Laves phase CsBi2: theory against experiment

### Lattice constant a
| source | value | notes |
|---|---|---|
| measured | 9.746 Å | C15 |
| measured | 9.76 Å | C15 Cu2Mg type |
| GGA-PBEsol | 9.626 Å | calculated |
| HSE | 9.758 Å | calculated |
| BLYP | 10.14 Å | calculated |
| vdW-DF2 | 10.15 Å | calculated |
| LAK | 10.02 Å | calculated |
| revPBE | 9.973 Å | calculated |
| SCAN | 9.688 Å | calculated |
| rev-vdW-DF2 | 9.709 Å | calculated |
| r2SCAN0 | 9.743 Å | calculated |
| GGA-PBE | 9.822 Å | calculated |
| HSEsol | 9.617 Å | calculated |
| DFT-LDA | 9.511 Å | calculated |
| r²SCAN | 9.786 Å | calculated |
| PBE0 | 9.768 Å | calculated |

### Band gap
| source | value | notes |
|---|---|---|
| measured | 0 eV | a metal, no gap |
| rSCAN | 0.00 eV | calculated |
| MS2 | 0.00 eV | calculated |
| AM05+SOC | 0.00 eV | calculated |
| GGA-PBE | 0.00 eV | calculated |
| revPBE+D3(BJ) | 0.00 eV | calculated |
| GGA-PBEsol | 0.00 eV | calculated |
| DFT-LDA | 0.00 eV | calculated |
| WC | 0.00 eV | calculated |
| r2SCAN+rVV10 | 0.00 eV | calculated |
| r²SCAN | 0.00 eV | calculated |

### Debye temperature
| source | value | notes |
|---|---|---|
| measured | 123 K | single crystal, calorimetric, low-temperature specific heat |
| MS2 | 123 K | calculated |
| GGA-PBEsol | 120 K | calculated |
| rev-vdW-DF2 | 119 K | calculated |
| SCAN | 124 K | calculated |
| r²SCAN | 116 K | calculated |
| vdW-DF2 | 99.6 K | calculated |
| GGA-PBE | 112 K | calculated |
| vdW-DF3-opt2 | 120 K | calculated |
| optB86b-vdW | 122 K | calculated |
| r2SCAN+rVV10 | 121 K | calculated |
| r2SCAN+D3 | 121 K | calculated |
| DFT-LDA | 121 K | calculated |
| AM05 | 120 K | calculated |
| HSE | 116 K | calculated |